DFT results

monoclinic N₂S₃O₂ (C2/c, no. 15) by r2SCAN+D3(BJ) → volume 17 Å³ per atom
NaNbS2 (P-6m2) by PET-OMat-S (machine-learned potential) → volume 18 Å³ per atom [experiment: NaNbS2 (P63/mmc): volume = 17.81 Å³/atom (diffraction)]
tetragonal Pt₅LiAg₂ (I4/mmm, no. 139) by PET-MAD-S 1.6 (machine-learned potential) → volume 15 Å³ per atom
monoclinic Au₂SiO₃ (P2₁/m, no. 11) by GW (G0W0@HSE06) → theoretical band gap Eg 2.9 eV
monoclinic C₈H₄N₂ (P2₁/c, no. 14) by rVV10 → heat of formation 0.1 eV per atom
tetragonal MgCuSTe (P4/mmm, no. 123), P = 1.5 GPa by AM05 → density of states within about 0.2 eV of the Fermi energy 0.406 states/eV per atom, average vF 5.429 10⁵ m/s
rhombohedral GeZr₃SnO₁₀ (R3m, no. 160) by MACE-MPA-0 (machine-learned potential) → volume 11 Å³ per atom
rhombohedral La₂SnI₂ (R3̄m, no. 166) by HSE06+D3 → theoretical direct band gap 0.772 eV